| Crystal | Symmetry | Case | Functional | Remark | Result | measured |
|---|---|---|---|---|---|---|
| CaIr4Ga4 | Imm2 | - | DFT-r2SCAN | - | density 12.10 g/cm³; energy above competing phases 181 meV/atom; cohesive energy 5.06 eV/atom; states at Fermi level 0.41 per eV per atom | - |
| Pd₃CdS₄ | Pm-3n, cubic | - | DFT-r2SCAN | - | bulk modulus 113 GPa | - |
| VTiCrO₆ | P4₂nm, tetragonal | - | DFT-PBE | - | calculated band gap 0.0 eV | - |
| SrLaTiO4 | C2/m | - | PBEsol+DMFT at 600 K, paramagnetic | - | mass enhancement by DMFT 2.4; electronic heat capacity coefficient γ by DMFT, per formula unit 27.8 mJ/(mol K²) | - |
| Rh₃ScSi₂ | P6/mmm, hexagonal | - | DFT-PBE | - | density 7.27 g/cm³; energy above competing phases 66 meV/atom; cohesive energy 5.96 eV/atom; states at Fermi level 0.29 per eV per atom | - |
| chalcopyrite CuBSe₂ | I-42d, tetragonal | - | r²SCAN, on the structure from r²SCANh, of the electrons alone, at long wavelengths | - | refractive index in r2SCAN 2.968; birefringence in r2SCAN 0.034 | - |
| Co₂KSeS | I4mm, tetragonal | - | DFT-r2SCAN | - | energy of formation -0.7 eV per atom | - |
| MoSi2 | F222 | - | DFT-PBE | - | calculated band gap 0.0 eV | - |
| Li6BN3 | R-3c | - | DFT-PBE | - | energy of formation -0.6 eV per atom | - |
| BiRhTb | P6₃mc, hexagonal | - | DFT-r2SCAN | - | mean linear thermal expansion at 300 K in the full quasi-harmonic approximation by r2SCAN 14.8 10⁻⁶/K; share of the positive part of the expansion at 300 K that modes with a negative Grüneisen parameter cancel, by r2SCAN 0.0 % | - |
| cubanite (CuFe2S3) | Pnma | element: Fe | r²SCAN+U (U by linear response) | - | band gap by r2SCAN+U, with its own U and no V 0.15 eV | - |
| EuLi₄Sb₂ | R-3m, rhombohedral | - | r²SCAN+rVV10 | - | density 4.51 g/cm³; energy above competing phases 3 meV/atom; cohesive energy 2.96 eV/atom; states at Fermi level 0.13 per eV per atom | - |
| Mo₂N₂ICl₅ | P-1, triclinic | - | r²SCAN+D4 | - | net moment 0.0 μB per atom | - |
| Al₃Ti₅Lu | P-6m2, hexagonal | - | DFT-r2SCAN | the magnetic order is undecided | largest atomic moment 0.97 μB; magnetisation 0.20 T; size of the spin polarisation at Fermi level 7 % | - |
| Ti₂CeNaO₆ | Pmc2₁, orthorhombic | - | DFT-PBE | - | net moment 0.0 μB per atom | - |
| Ti5Te4 | I4/m | - | r²SCAN+rVV10 | - | volume 22 Å³ per atom | volume = 21.65 Å³/atom (diffraction) |